Formula  Symmetry  Method  Result  expt.
Ra2IBrF2  P4/nmm, No. 129  HSE06  computed E_gap 5.05 eV  -
CsAgO2H2  C2, No. 5  r²SCAN  magnetization M 0.00 μ_B/atom  -
RhThSb  P6_3mc, No. 186  r²SCAN  computed E_gap 0.00 eV  -
La4BiO9S3H  Pc, No. 7  r²SCAN  calculated density 5.61 g cm⁻³; decomposition energy ΔE_d (compound minus competing phases) 37 meV/atom; cohesive energy E_c 5.65 eV/atom  -
Ir2CsAs2  I4/mmm, No. 139  r2SCAN+rVV10  flat-surface solar absorptance 64 %; ratio of the two largest principal plasma energies (smaller/larger) 1; ⟨σ_abs⟩/V over the 400–700 nm band for a small sphere in H₂O 12.0 μm² per μm³  -
HgSr2  I4/mmm, No. 139  r2SCAN+rVV10  formation energy from the elements -0.42 eV/atom  -
Na3Be2N5  P2_1, No. 4  r²SCAN  formation energy from the elements -0.43 eV/atom  -
In2LiSbO6  Pmn2_1, No. 31  HSE06  computed minimum direct energy gap 3.68 eV  -
AgCs5Cl4  R-3m, No. 166  r²SCAN  formation energy from the elements -1.76 eV/atom  -
SrGaSnH  P3m1  r2SCAN with independent particles and G0W0's gap, at 1064 nm  birefringence Δn at 1064 nm for a photon energy below the direct gap 0.884; real part of the refractive index at 1064 nm (provided the direct gap exceeds the photon energy) 3.86  -
Y2RhAg  P4/mmm  anisotropic Eliashberg theory in PBEsol  superconducting critical temperature T_c (anisotropic Migdal–Eliashberg) 0.0 K  -
AuPdLi2  Fm-3m, No. 225  r²SCAN  computed E_gap 0.00 eV  -
YAsS  P4/nmm, No. 129  r²SCAN  average volume per atom 20.7 A^3/atom  -
MgO  Fm-3m  r²SCAN  average volume per atom 9.3 A^3/atom  volume = 9.34 Å³/atom (296 K, diffraction)
Hf4BSe3  R3m, No. 160  r²SCAN  magnetization M 0.00 μ_B/atom  -
VTaAg2O6  R3, No. 146  r²SCAN  calculated density 7.81 g cm⁻³; decomposition energy ΔE_d (compound minus competing phases) 96 meV/atom; cohesive energy E_c 5.50 eV/atom  -